DFT-r2SCAN predicts that CaZnF4 [P4/mmm] has a ΔH_mix relative to CaF2 (Fm-3m) and ZnF2 (Fm-3m) of 41.31 meV per atom.
PBE+D3(BJ) gives InGaSeTe [No. 187] a cell parameter a of 4.060 Å and a unit-cell edge length c of 16.46 Å.
DFT-PBEsol gives TiP-type hafnium monophosphide(11-20) surface (7.3 Å film) a surface energy per unit area of 1.93 J/m2.
CHGNet 0.3.0 (machine-learned potential) gives TiVO4(100) surface [No. 119] (3.8 Å film) a surface energy per unit area of 0.36 J/m2.
DFT-PBE predicts that an Al dopant on a Zn site in MgZnSn2O6 [No. 146] (1 in 4) (remark: doubtful) has a substitutional energy of -2.30 eV.
optB86b-vdW predicts that WMoGe2Si2 [No. 12] has a calculated E_gap of 0.00 eV.
DFT (LDA) gives TaMoN(100) surface [No. 129] (4.6 Å film) a calculated E_gap of 0.00 eV.
DFT-PBEsol predicts that a slab model of the (110) surface of NaBi (about 12 Å thick ({100} on the underlying cubic axes), with Li for the outermost Na) (remark: doubtful) has a D(E) averaged from about 0.2 eV below to about 0.2 eV above EF of 0.581 states/eV per atom.
HSE06@PBE gives ordered In0.5Ga0.5N [No. 156] a calculated Eg^dir of 1.369 eV. In the lab, In0.5Ga0.5N (alloy, wurtzite, P63mc) shows a band gap of 1.75 eV (film, 295 K, optical absorption).
DFT (LDA) gives rocksalt zirconium(III) nitride(001) surface [No. 225] (11.4 Å film) (remark: doubtful: it includes the strain energy of another functional's geometry) a surface energy per unit area of 1.86 J/m2.
MACE-MPA-0 (machine-learned potential) gives Cr2TaNbO8 [No. 44] a Hill-averaged shear modulus GH of 85.95 GPa, a Hill-averaged Young's modulus of 226.6 GPa, a highest zone-center phonon frequency of the computed cell of 798.8 cm-1, a ΔH_mix relative to CrTaO4 (I41md) and CrNbO4 (I41md) of 0.236 meV per atom, a Poisson's ratio (Voigt–Reuss–Hill average) of 0.318 and a longitudinal wave velocity of the polycrystalline aggregate of 7.220 km/s. When Cr2TaNbO8 (alloy, P42/mnm) is measured, the shear modulus is 119 GPa (impulse excitation) and the Young's modulus is 291 GPa (impulse excitation).
PBE+D3(BJ) gives a two-dimensional structure of TiMo3S6Se2 [No. 8] (2 layers) an avg. NN distance rNN of 2.420 Å, a height difference Δz between the highest and lowest atoms of 9.204 Å and an average interlayer distance d of 5.941 Å.